{"compound": "Se5Sn3TeZn3", "space_group": "No. 12", "method": "r2SCAN", "calculated density [g/cm3]": 6.211, "average distance from each atom to its closest neighbor [Å]": 2.772, "unit cell dimension a [Å]": 12.97, "length of lattice vector b [Å]": 5.726, "c-axis lattice parameter [Å]": 8.187, "conventional-cell β [degrees]": 109.1}
{"compound": "LaCu5", "space_group": "F-43m", "method": "PBEsol", "lowest optical-branch frequency at the BZ center (negative for an imaginary mode) [cm⁻¹]": 88.81}
{"compound": "Mg7Pd3", "space_group": "No. 229", "method": "SevenNet-l3i5 (machine-learned potential)", "volume per atom [Å3/atom]": 20.2}
{"compound": "HgS2Te3Zn4", "space_group": "No. 8", "system": "(001) biaxial strain, ε = -2.25%", "method": "PBEsol", "hole conductivity effective mass (directional harmonic mean) [m_e]": 0.153, "energy relative to the unstrained structure [meV/atom]": 7.123, "mean biaxial stress (tension positive) [GPa]": -1.969}
{"compound": "Co3MoNb2", "space_group": "No. 166", "method": "PBEsol", "DOS near E_F (about ±0.2 eV) [states/eV per atom]": 1.161, "shear modulus (VRH average) [GPa]": 111.4, "Hill-averaged Young's modulus [GPa]": 291.3, "elastic stiffness constant C11 [GPa]": 407.8, "elastic stiffness constant C12 [GPa]": 157.6, "elastic stiffness constant C13 [GPa]": 176.4}
{"compound": "O9Si4Sr", "space_group": "No. 5", "method": "HSE06", "average nearest-neighbor distance at the 7-coordinate Sr site [Å]": 2.584}
{"compound": "TiIr", "space_group": "Pm-3m", "system": "at 12 GPa", "method": "r2SCAN", "unit cell dimension a [Å]": 3.059, "calculated density [g/cm3]": 13.92, "average distance from each atom to its closest neighbor [Å]": 2.649, "minimum first-shell distance around Ir [Å]": 2.649, "maximum distance from Ir to its first-shell neighbors [Å]": 2.649, "volume change [%]": -4.540}
{"compound": "Mn5Zn", "space_group": "No. 65", "method": "r2SCAN", "remark": "doubtful", "DOS near E_F (about ±0.2 eV) [states/eV per atom]": 0.879, "spin polarization ratio near the Fermi energy [%]": 1.01, "largest atomic spin magnetic moment [Bohr magnetons]": 3.060}
{"compound": "C10H3Br2Cl2IN2", "space_group": "No. 1", "method": "r²SCAN+rVV10", "volume per atom [Å3/atom]": 16.4, "measured": "volume 16.71 Å³/atom (110 K, diffraction)"}
{"compound": "Cr3Mn4Mo4Si4W", "space_group": "No. 215", "method": "AM05", "DOS near E_F (about ±0.4 eV) [states/eV per atom]": 0.938}
{"compound": "AgAuO6Pb4", "space_group": "No. 63", "system": "at p = 20 GPa", "method": "HSE06", "theoretical lowest direct bandgap [eV]": 1.103}
{"compound": "MnPdPtZn", "space_group": "No. 216", "system": "at p = 4 GPa", "method": "CHGNet 0.3.0 (machine-learned potential)", "volume per atom [Å3/atom]": 14.4}